Calculations on Li2HfF6 (P-31m) with PBEsol yield a low-frequency dielectric constant of 8.7.

Calculations on Ga₄InYN₆ (Cm) (under biaxial strain of +1.2% in the (010) plane) with PBE yield a maximum distance from Y to its first-shell neighbors of 2.331 Å and a strain along the (010) plane normal of -0.955 %.

Calculations on Al₂InP₃ (I-4m2) (in the InAl₂As₃ lattice) with LDA yield a shear modulus (VRH average) of 39.85 GPa, a polycrystalline Young's modulus (Hill) of 94.61 GPa, an elastic stiffness c11 of 109.9 GPa, an elastic stiffness c12 of 10.99 GPa and an elastic stiffness c13 of 31.11 GPa.

With PW91, we obtain for ordered Ga₀.₂₅Al₀.₇₅N (Pm) (under biaxial strain of +1.5% in the (001) plane) a calculated minimum direct band gap of 3.471 eV. When Ga0.25Al0.75N (alloy, P63mc) is measured, the band gap is 5.2 eV (film, doped, 295 K, photoluminescence).

Calculations on MgAlInO₄ (R3m) with SevenNet-l3i5 (machine-learned potential) yield a bulk modulus K of 151 GPa.

With rVV10, we obtain for WMo3S8 (P-6m2) (-2.4% biaxial strain in the (0001) plane) an average volume per atom of 17.9 A^3/atom.

With LDA, we obtain for MoTaS₄ (Cm) (+1.5% biaxial strain in (100), no Poisson relaxation) a near-Fermi-level density of states (DOS, window half-width ≈ 0.2 eV) of 0.436 states/eV per atom, a strain energy Es of 6.697 meV/atom and a mean in-plane stress σ∥ (positive = tensile) of 4.093 GPa.

With MACE-MPA-0 (machine-learned potential), we obtain for CuCd2GaS4 (Cm) an average volume per atom of 23.5 A^3/atom.

With PBE, we obtain for Li₃GeC₂ (Imm2) (remark: doubtful) a directionally averaged hole effective mass (harmonic mean) of 0.981 m₀.

With MACE-MPA-0 (machine-learned potential), we obtain for SnCs₂I₆ (Fm-3m) (under biaxial strain of -0.5% in the (110) plane) an average volume per atom of 48.0 A^3/atom. In the lab, unstrained SnCs2I6 (Fm-3m) shows a volume of 43.67 Å³/atom (293 K, diffraction).

With PBE+D3(BJ), we obtain for Bi₃Te₂Se (P3m1) (under biaxial strain of +1% in the (0001) plane) a cell parameter a of 4.405 Å, a unit-cell parameter c of 23.08 Å, a theoretical density of 8.232 g/cm^3, a mean distance to the closest neighbouring atom of 3.045 Å, a shortest bond length from Se to its first coordination sphere of 2.920 Å and a maximum distance from Se to its first-shell neighbors of 2.937 Å.

With PBE, we obtain for HgSiNBi (P3m1) a theoretical density of 7.891 g/cm^3, a mean distance to the closest neighbouring atom of 2.140 Å, a cell parameter a of 4.034 Å, a unit-cell parameter c of 6.745 Å and an average nearest-neighbor distance at the 4-coordinate Bi site of 2.782 Å.

With PET-OMat-S (machine-learned potential), we obtain for ordered PtNiSi₀.₅Ge₁.₅ (Pm) a shear modulus (VRH average) of 54.61 GPa and a polycrystalline Young's modulus (Hill) of 145.4 GPa.

Calculations on LaAs (F-43m) with LDA yield a calculated Eg of 1.28 eV.

With LDA, we obtain for Ge2OF5 (C2/m) an E_f of -2.42 eV atom⁻¹.

With LAK, we obtain for NbTi₂N₃ (I4/mmm) a near-Fermi-level density of states (DOS, window half-width ≈ 0.2 eV) of 0.440 states/eV per atom.

Calculations on SiO₂ (P6₂22) (+1.5% biaxial strain in (10-10), no Poisson relaxation) with HSE06@PBE yield a calculated minimum direct band gap of 7.490 eV. As measured, unstrained SiO2 (P42/mnm) has an optical gap of 8.75 eV (single crystal, 290 K, optical absorption threshold).

With PBEsol, we obtain for α-PbF2 (Pnma) (+2.4% biaxial strain in the (001) plane) a min. optical phonon freq. at Γ (imag. as negative) of 25.69 1/cm, an orientationally averaged electronic relative permittivity εr,∞ of 3.648 and a static refractive index n(0) averaged over directions of 1.910. When unstrained PbF2 (orthorhombic, Pnma) is measured, the refractive index is 1.83 (powder, average index). When unstrained PbF2 (phase not stated) is measured, the electronic permittivity is 3.08.

With r2SCAN, we obtain for ordered Ta₀.₅Nb₀.₅As (Imm2) (under biaxial strain of +1.6% in the (100) plane) a strain energy Es of 7.289 meV/atom and a mean in-plane stress σ∥ (positive = tensile) of 4.230 GPa.

With PBEsol, we obtain for Hg3Sb (Fm-3m) a theoretical density of 12.48 g/cm^3, a mean distance to the closest neighbouring atom of 3.151 Å, a cell parameter a of 7.276 Å and an average nearest-neighbor distance at the 8-coordinate Hg site of 3.151 Å.

With SevenNet-0 (machine-learned potential), we obtain for ordered SrHf₀.₅Ti₀.₅O₃ (P4/m) (remark: without LO-TO splitting) a highest-frequency Γ mode without LO–TO splitting of 765 1/cm.

Calculations on NbZrSr₂O₆ (P4/mmm) with PBEsol (remark: doubtful: it includes the strain energy of another functional's geometry) yield an E_f of -3.12 eV atom⁻¹.

With GW (G0W0@PBE), we obtain for zinc-blende GaN a calculated Eg of 2.34 eV. As measured, it has a band gap of 3.23 eV (cubic, 300 K).

Calculations on Tl₂SbBi (P4/mmm) (at p = 6 GPa) with vdW-DF2 (remark: doubtful) yield a N(EF) of 0.521 states/eV per atom and a Fermi velocity averaged over the Fermi surface of 6.493 10⁵ m/s.

With LDA, we obtain for cubic TiBaO₃ (Pmmm initial structure) a ΔE relative to Pm-3m of 0.00 meV/atom.

Calculations on T′-phase CuPr₂O₄ with PBE yield a near-Fermi-level density of states (DOS, window half-width ≈ 0.2 eV) of 1.745 states/eV per atom, a spin polarization around the Fermi energy of 95.59 % and a highest spin magnetic moment among all atomic sites of 1.714 μB. As measured, CuPr2O4 (I4/mmm) has an ordered moment of 0.45 μB (single crystal, for Cu, 20 K, single-crystal neutron diffraction).

Calculations on HgTe (F-43m) (-1.6% uniaxial strain along [110]) with MACE-MPA-0 (machine-learned potential) yield an average volume per atom of 36.8 A^3/atom. Experiment gives unstrained HgTe (F-43m) a volume of 33.50 Å³/atom (diffraction).

With PBE, we obtain for ordered Cd₀.₅Zn₀.₅S₀.₅Se₀.₅ (P3m1) an E_f of -0.66 eV atom⁻¹.

With PBE+U, we obtain for CuInSe (Cmme) a N(EF) of 0.216 states/eV per atom.

With RPBE, we obtain for ordered Zr₀.₅Ti₀.₅GeSi (P2) (under biaxial strain of +1% in the (001) plane) a near-Fermi-level density of states (DOS, window half-width ≈ 0.4 eV) of 0.377 states/eV per atom.

With rSCAN, we obtain for ordered Cd₀.₅Zn₀.₅O (P3m1) (under biaxial strain of -1% in the (0001) plane) a calculated minimum direct band gap of 0.341 eV.

With r2SCAN, we obtain for antifluorite Mg₂Ge an average volume per atom of 21.6 A^3/atom.